## NiTeO3 in Pnma, temperature: 600
r²SCAN+U results
relative weight of four-phonon processes in the scattering of heat-conducting phonons at 600 K (r2SCAN+U Boltzmann transport): 8.9 %
Λ50 (r2SCAN+U phonon BTE, 600 K): 11.6 nm

## AgCuHgSnS4 in I-4
HSE results
calculated band gap: 0.83 eV

## delta′-NbN in P63/mmc
r²SCAN, for the best-conducting or the mean polarisation results
remark: above a zero of ε1 at 0.91 eV that is too damped to count
lowest plasmon energy (best-conducting or mean polarization): 12.36 eV

## skutterudite Co2Ge3S3 in R-3
r²SCAN results
volume per atom: 16.0 Å³/atom

## MnSeO3 in Pnma
r²SCAN+U results
calculated min. direct gap: 3.80 eV

## 2H delafossite AgAlO2
HSE results
calculated band gap: 2.84 eV
lab value: AgAlO2 (Pna21): band gap 2.95 eV (powder)

## Ba2YGaTe5 in Cmc2_1
r²SCAN+rVV10 results
K0: 33 GPa

## BeGaAlTe4 in I-4
DD-RSH-CAM with spin-orbit coupling results
calculated band gap: 1.69 eV

## Cd5SeS4 in R3m
G0W0 from r²SCAN results
Nv*K* (electrons, G_0W_0): 1
minimum eigenvalue of the G0W0 electron effective mass tensor: 0.16 m0
electron effective mass m* from one-shot GW along the axis of largest mass: 0.17 m0
assured n-type complexity factor calculated with G0W0: 1
assured m*_DOS,e (G₀W₀): 0.16 m0

## Ca3Nb2O8 in C2/m
r²SCAN+rVV10 results
volume per atom: 14.3 Å³/atom

## MgCu2Ga3 in Immm
r²SCAN results
intraband plasma energy at the r2SCAN level: 6.09 eV
r2SCAN square-wire resistivity ρ (w = 8 nm, T = 300 K): 20.0 uOhm cm
phonon-limited resistivity at 77 K from the Ziman formula (r2SCAN): 3.02 uOhm cm
Drude relaxation time at 300 K: 8.23 fs
r2SCAN relative temperature coefficient of the electron-phonon resistivity, d(ln ρ)/dT, at 300 K: 0.352 % per K
maximum-to-minimum directional resistivity ratio from the r²SCAN functional: 1.94

## Mg4CdSe5 in R3m
r²SCAN+rVV10 results
modulus of rigidity: 16 GPa
Young's modulus E: 45 GPa

## Ag8Se(211) in I4/mmm
r²SCAN+rVV10 results
workfunction: 4.54 eV

## Hg2ZnTe3(101) in Cc
r²SCAN+rVV10 results
surface formation energy: 0.31 J/m²

## Sr3Ga4 in Immm
r²SCAN results
calculated band gap: 0.00 eV

## Cu2AlBSe4 in I-4, gap: HSE06, wavelength: 800, thickness: 500
r²SCAN with independent particles and HSE06's gap, at 800 nm results
index of refraction at λ = 800 nm (if hν is below the direct bandgap): 2.749
birefringence Δn at 800 nm for a photon energy below the direct gap: 0.012